| compound | symmetry | case | theory | volume [Å3/atom] | experiment |
|---|---|---|---|---|---|
| Mo3Si3C5 | Cm | - | GGA-PBEsol | 10.2 | - |
| ZrSi2O6 | C222 | P = 2 GPa | PET-OMat-S (machine-learned potential) | 17.1 | - |
| SnNbS2Se2 | P3m1 | -1.6% biaxial strain parallel to (0001) | rev-vdW-DF2 | 22.3 | - |
| rutile GeO2 | P42/mnm | -2% uniaxial strain along [100] | MACE-MPA-0 (machine-learned potential) | 9.6 | unstrained GeO2 (P42/mnm): volume 9.26 Å³/atom (diffraction) |
| Ni20Mn3As6 | Fm-3m | - | GGA-PBE | 12.7 | - |
| Ti | Im-3m | - | LDA | 15.9 | volume 17.68 Å³/atom (298 K, diffraction) |
| MoTaSe4 | P-6m2 | - | r²SCAN+rVV10 | 21.6 | - |
| ScCuSSe | Pmm2 | - | r²SCAN | 22.5 | - |